Crystal & Symmetry & Case & Method & Remark & Result & observed \\
\hline
BeHgZn2S4 & R3m & - & PBEsol & - & formation energy -0.7 eV/atom & - \\
Hf3C2 & R3m, #160 & - & PBEsol & - & resistivity times mean free path, ρλ (along c) 30.66 10⁻¹⁶ Ω m² & - \\
TiHf2N3 & I4/mmm, #139 & - & PBEsol & - & resistivity times mean free path, ρλ (along c) 18.02 10⁻¹⁶ Ω m² & - \\
normal spinel In2MgO4 & - & - & HSE06 & - & calculated smallest direct gap 3.555 eV & - \\
Ir3Nb & Pm-3m, #221 & - & r2SCAN & - & lattice constant a 3.899 Å; density 18.75 g/cm³; mean distance to the nearest neighbour 2.757 Å; mean distance from Ir to its 12 nearest neighbours 2.757 Å & a = 3.893 Å (diffraction), density = 18.8 g/cm³ (L12) \\
Al4O4I3Br & Cm & - & HSE06+D3(BJ) & - & lowest optical phonon at the zone centre (negative if imaginary) -53.11 cm⁻¹ & - \\
Fe3V & Pm-3m, #221 & [111] axis strained by +1%, remaining dimensions unchanged & PBEsol & doubtful & density of states within about 0.2 eV of the Fermi level 0.956 states/eV per atom; mean Fermi velocity 3.631 10⁵ m/s; spin polarisation near the Fermi level -35.51 %; largest spin moment on one atom 1.120 μB; energy relative to the unstrained cell 1.542 meV/atom; uniaxial stress, positive in tension 4.539 GPa & - \\
CuCd2Pt3 & P-3m1, #164 & - & PET-OMAD-S (machine-learned potential) & - & volume 16 Å³/atom & - \\
wurtzite ZnS & P63mc & -1% biaxial strain in the (10-10) plane & Stillinger-Weber (force field) & - & volume 20 Å³/atom & unstrained ZnS (P63mc): volume = 19.81 Å³/atom (diffraction) \\
Ga3NSb2 & F222, #22 & - & PBEsol & - & density of states within about 0.4 eV of the Fermi level 0.284 states/eV per atom & - \\
W3S5Te & Cm & - & rev-vdW-DF2 & doubtful: it includes the strain energy of another functional's geometry & formation energy -0.8 eV/atom & - \\
WTlOBr4 & C2/m & - & r2SCAN+rVV10 & - & volume 26 Å³/atom & - \\
Cu3Mg2Ca & P4/mmm, #123 & - & rMS-RPBEl & - & formation energy 0.0 eV/atom & - \\
LaVO4 & P2/c & on the lattice of LaTaO4 & HSE06+BSE & doubtful & binding energy of the lowest direct exciton 1.137 eV & - \\
Au & Fm-3m & +1% uniaxial strain along [110] & PBEsol & - & density of states within about 0.2 eV of the Fermi level 0.285 states/eV per atom; mean Fermi velocity 13.34 10⁵ m/s; Drude plasma energy (mean over directions) 8.922 eV; resistivity times mean free path, ρλ (mean over directions) 8.377 10⁻¹⁶ Ω m²; energy relative to the unstrained cell 0.300 meV/atom; uniaxial stress, positive in tension 0.653 GPa & unstrained Au (Fm-3m): plasma energy = 8.89 eV (Drude fit to optical data) \\
Y2MnCo2 & Immm & - & PBEsol & - & density of states within about 0.2 eV of the Fermi level 1.126 states/eV per atom; spin polarisation near the Fermi level -24.57 %; shear modulus (Hill average) 28.89 GPa; Young's modulus (Hill average) 78.82 GPa; largest spin moment on one atom 2.376 μB; Poisson's ratio (Hill average) 0.364 & - \\